Simulation summary

We ran PBE+D3(BJ) on In2GaAs3 [I-4m2] and found that its formation energy from the elements is -0.2 eV/atom. We ran DFT-PBEsol on CdZn9 [Amm2] (at 10 GPa) and found that its N(E) within ~0.2 eV of E_F is 0.211 states/eV per atom. When rutile SnO2 [P42/mnm] (-1.5% uniaxial strain along [001]) is calculated with revPBE, the lowest zone-centre optic mode frequency (negative when imaginary) is 51.32 cm⁻¹. When ordered SnZr0.5Ti0.5O2S [I4mm, tetragonal] is calculated with MACE-MPA-0 (machine-learned potential), the lowest zone-centre optic mode frequency (negative when imaginary) is 10.31 cm⁻¹. When ordered InP0.5As0.25Sb0.25 [P-4m2, tetragonal] is calculated with DFT-PBEsol, the lowest zone-centre optic mode frequency (negative when imaginary) is 37.93 cm⁻¹. We ran DFT-PBE on L10 IrMn [P4/mmm] (-1.2% biaxial strain in the (110) plane) and found that its lattice strain perpendicular to the (110) planes is 0.880 %. We ran GFN1-xTB (tight binding) on rutile RuO2 (under an applied pressure of 9 GPa) and found that its average volume per atom is 10 Å³/atom. Experiment gives RuO2 (P42/mnm) at ambient pressure a volume of 10.45 Å³/atom (diffraction). We ran PET-OMAD-S+D3(BJ) (machine-learned potential) on ordered YGa0.5Al1.5N3 [P3m1, trigonal] and found that its lowest zone-centre optic mode frequency (negative when imaginary) is 77.17 cm⁻¹. When ordered Ge0.5Si4.5C [Pm, monoclinic] is calculated with DFT (LDA), the N(E) within ~0.4 eV of E_F is 0.099 states/eV per atom. When olivine NaMnPO4 [Pnma] is calculated with PBE+U, the net magnetic moment μ is 0.0 Bohr magnetons per atom. When Mn2SrO5 [C2, monoclinic] is calculated with PBE+U, the formation energy from the elements is -2.2 eV/atom. When GeSSe [Cc, monoclinic] is calculated with DFT-PBEsol, the calculated bandgap is 1.8 eV. We ran DFT (r2SCAN) on cubic perovskite TiBaO3 (+3% axial strain in the [111] direction) and found that its total energy per atom referenced to zero strain is 10.75 meV atom⁻¹ and its longitudinal stress in uniaxial tension (+) or compression (−) is 9.125 GPa. When half-Heusler PtTiGe (biaxially strained by +1.6% in the (001) plane) is calculated with PET-MAD-S 1.6+D3(BJ) (machine-learned potential), the total energy per atom referenced to zero strain is 5.637 meV atom⁻¹ and the average in-plane normal stress (+ tensile, − compressive) is 3.300 GPa. We ran DFT (r2SCAN) on Cu3Pt [Pm-3m] and found that its N(E) within ~0.2 eV of E_F is 0.396 states/eV per atom. When Al2NP [R3m] is calculated with DFT (r2SCAN), the average volume per atom is 15 Å³/atom. We ran PET-OMat-S (machine-learned potential) on In2Cu3Ag3 [Pmm2, orthorhombic] (under uniaxial strain of +2% in the [100] direction, other dimensions fixed) (remark: doubtful: it relaxed to a cell whose proportions differ from the given one's by over 8%) and found that its total energy per atom referenced to zero strain is 1.955 meV atom⁻¹ and its longitudinal stress in uniaxial tension (+) or compression (−) is 1.615 GPa. When Cd2CaAs2 [P-3m1, trigonal] (biaxially strained by -1.5% in the (0001) plane) is calculated with WC, the average volume per atom is 23 Å³/atom. When unstrained Cd2CaAs2 (P-3m1) is measured, the volume is 23.99 Å³/atom (diffraction). We ran PET-MAD-S 1.6 (machine-learned potential) on LuHg [Pm-3m] (on the lattice of LuAu) (remark: without LO-TO splitting) and found that its maximum zone-center phonon frequency (no LO-TO splitting) is 106 cm⁻¹. We ran DFT-PBE on Ni3PtRu3Fe [P-4m2, tetragonal] and found that its N(E) within ~0.2 eV of E_F is 1.168 states/eV per atom, its spin polarization near E_F is -6.27 % and its max. atomic spin moment m_s is 2.418 μ_B. We ran PBE+D3(BJ) on beta-TiBr3 (biaxially strained by +2.4% in the (0001) plane) and found that its a-axis length is 6.710 Å, its cell parameter along the c axis is 5.877 Å, its density is 4.168 g/cm3, its mean distance to the closest neighbouring atom is 2.563 Å, its d_min(Ti–first shell) is 2.563 Å and its longest center-to-vertex distance in the Ti coordination polyhedron is 2.563 Å. Experiment gives unstrained TiBr3 (P63/mcm) a = 6.595, c = 6.095 Å (powder). Experiment gives unstrained TiBr3 (phase not stated) a density of 4.24 g/cm³ (293 K, pycnometry). When InSbS4 [Cmmm, orthorhombic] is calculated with MACE-MPA-0 (machine-learned potential) (remark: without LO-TO splitting), the maximum zone-center phonon frequency (no LO-TO splitting) is 311 cm⁻¹. We ran DFT-PBE on γ-CuTi [P4/nmm, tetragonal] (under an applied pressure of 1.5 GPa) and found that its average volume per atom is 14 Å³/atom. In the lab, CuTi (P4/nmm) at ambient pressure shows a volume of 14.22 Å³/atom (diffraction). When Ga3PAs2 [P3m1, trigonal] (biaxially strained by -0.75% in the (0001) plane) is calculated with DFT-PBE, the average volume per atom is 22 Å³/atom.